First-principles data

* ScV3O6 (R3, rhombohedral): DFT-r2SCAN min. optical phonon freq. at Γ (imag. as negative) -513.9 cm^-1
* Hf2CN4 (P-3m1, trigonal): BEEF-vdW calculated band gap 2.52 eV
* MgTlInSnS4 (I222, orthorhombic): rev-vdW-DF2 formation energy per atom -0.72 eV/atom
* Mg3HgZn4Te8 (P3m1, trigonal): DFT-PBEsol formation energy per atom -0.50 eV/atom
* NiAg4Al5 (P4/mmm, tetragonal): DFT-PBEsol (remark: doubtful: the cell is unstable against strain in DFT) single-crystal elastic constant C11 169.7 GPa, single-crystal elastic constant C12 94.02 GPa, single-crystal elastic constant C13 89.48 GPa, single-crystal elastic constant C33 137.9 GPa, single-crystal elastic constant C44 -39.50 GPa
* KS8 (I-4m2): DFT-HSE06 formation energy per atom -0.04 eV/atom
* rutile tin(IV) oxide (P4_2/mnm, tetragonal), biaxially strained by +0.75% in the (100) plane: DFT-HSE06 c-axis length 3.212 angstrom, mass density 6.904 g/cc, mean distance to the closest neighbouring atom 2.059 angstrom, minimum first-shell distance around O 2.059 angstrom, longest O–neighbour distance in the first coordination sphere 2.067 angstrom, strain perpendicular to the (100) plane -0.951 %; vs expt.: unstrained SnO2 (P42/mnm): a = 4.74, c = 3.187 Å (powder, room-temperature XRD); unstrained SnO2 (cassiterite, P42/mnm): density 6.99 g/cm³ (pure material)
* ZrMoS4 (Pmmn, orthorhombic): rVV10 mean atomic volume 20.4 A^3/atom
* Li2Pb (Cmcm, orthorhombic): DFT-r2SCAN (remark: without LO-TO splitting) highest-frequency Γ mode without LO–TO splitting 353 cm^-1
* MgCrO2 (P4/mmm, tetragonal): DFT-PBEsol (remark: not the ground state) compression modulus 144 GPa
* MgAuIn (F-43m, cubic): HISS density of states N(E) averaged over approximately E_F ± 0.2 eV 0.339 states/eV per atom, average Fermi velocity 12.60 10⁵ m/s, G_Hill 21.62 GPa, Young's modulus E in the Hill approximation 58.90 GPa, single-crystal elastic constant C11 98.49 GPa, single-crystal elastic constant C12 57.63 GPa
* TaIrPtZn (I-4m2, tetragonal): vdW-DF formation energy per atom -0.61 eV/atom
* MgAgCu (P4/nmm, tetragonal): DFT-r2SCAN density of states N(E) averaged over approximately E_F ± 0.2 eV 0.296 states/eV per atom, polarization-averaged intraband plasma energy 7.802 eV, ab-plane unscreened plasma frequency 7.894 eV, c-axis Drude plasma frequency 7.614 eV, mean ρ_0 × λ over crystal directions 9.570 10⁻¹⁶ Ω m², in-plane ρλ product 9.088 10⁻¹⁶ Ω m²
* ScAgSnS3 (Cmc2_1, orthorhombic): DFT-HSE06 calculated band gap 1.99 eV
* Co2NiAl (P4/mmm, tetragonal), 3 GPa: DFT-PBEsol (remark: without LO-TO splitting) highest-frequency Γ mode without LO–TO splitting 366 cm^-1
* NaAlSe2 (I-42d, tetragonal): N12 static dielectric constant κ 8.0
* NiSi (nickel monosilicide) (P4/nmm, tetragonal): HSEsol+SOC density of states N(E) averaged over approximately E_F ± 0.2 eV 0.207 states/eV per atom, average Fermi velocity 7.489 10⁵ m/s
* Rh3Ga2Al (P4/mmm, tetragonal): DFT-HSE06 (remark: without LO-TO splitting) highest-frequency Γ mode without LO–TO splitting 358 cm^-1
* W2Nb2S4Te3Se (Pm): rVV10 formation energy per atom -0.61 eV/atom
* Ge2Sn2S3Se (R3m, rhombohedral): MS-PBEl formation energy per atom -0.20 eV/atom
* TaNi6Zn (P-6m2, hexagonal): DFT-PBEsol (remark: without LO-TO splitting) highest-frequency Γ mode without LO–TO splitting 285 cm^-1
* SnGe2SiTe8 (P-4, tetragonal): HISS (remark: doubtful: it relaxed to a cell whose proportions differ from the given one's by over 8%) calculated band gap 1.47 eV
* GdAsO4 (I41/amd), +3.38% shear strain between [110] and [001]: DFT-HSE06 calculated band gap 6.05 eV
* Ba4Zr3PbO12 (Im-3m, cubic), -1.6% uniaxial strain parallel to [111]: r2SCANh calculated band gap 3.83 eV